1. α-Al2O3 [R-3c], (0001) surface: DD-RSH-CAM, as a correction to r2SCAN (remark: about 0.6 eV more on a face of like energy) E_vac − E_VBM (DD-RSH-CAM) 8.65 eV, DD-RSH-CAM electron affinity -1.47 eV; vs experimental value: Al2O3 (phase not stated): electron affinity = 1.35 eV
2. wurtzite zinc(II) oxide(112̄0) surface [P6₃mc]: DD-RSH-CAM, as a correction to r2SCAN+rVV10 E_vac − E_VBM (DD-RSH-CAM) 7.99 eV, DD-RSH-CAM electron affinity 4.04 eV; vs experimental value: electron affinity = 4.38 eV ((11-20) face); ZnO (P63mc): ionisation energy = 7.82 eV (photoemission threshold)
3. orthorhombic barium disilicide(010) surface [Pnma]: DD-RSH-CAM, as a correction to r2SCAN E_vac − E_VBM (DD-RSH-CAM) 4.08 eV, DD-RSH-CAM electron affinity 2.81 eV; vs experimental value: BaSi2 (Pnma): electron affinity = 3.2 eV (film)
4. Mg3TeO6 [R-3], (11-20) surface: DD-RSH-CAM, as a correction to r2SCAN+rVV10 (remark: about 0.6 eV more on a face of like energy) E_vac − E_VBM (DD-RSH-CAM) 8.24 eV, DD-RSH-CAM electron affinity 0.88 eV